Calculated properties

Within CHGNet 0.3.0 (machine-learned potential), Rb2ScAgCl6 [Fm-3m] (remark: without LO-TO splitting) is found to have a highest phonon wavenumber at q = 0 (without LO–TO splitting) of 250 cm-1. Within GFN1-xTB (tight binding), cubic BAs [F-43m] (-1% biaxial strain in the (110) plane) (remark: without LO-TO splitting) is found to have a highest phonon wavenumber at q = 0 (without LO–TO splitting) of 725 cm-1. In experiments on unstrained BAs (zinc blende, F-43m), the highest zone-centre phonon is 697.7 cm⁻¹ (single crystal, Raman spectroscopy).